Simulation summary

Crystal, Symmetry, Case, Method, Remark, Result, measured
anatase O2Ti, I41/amd, [110] axis strained uniaxially by -2%, SCAN, -, atomic volume 11.4 Å3/atom, "unstrained O2Ti (I41/amd): volume 11.35 Å³/atom (298 K, diffraction)"
ordered In0.8Ga0.2Bi, R3m, ε_biax = +2.25% in the (0001) plane, PBE+D3(BJ), -, atomic volume 38.7 Å3/atom, -
Al3N7Sc4, C2/m, -, DFT (PBEsol), -, formation energy from the elements -1.68 eV atom⁻¹, -
SnSb, P4/mmm, -0.75% uniaxial strain along [110], PET-OMAD-S (machine-learned potential), without LO-TO splitting, top zone-centre optical mode 121 cm⁻¹, -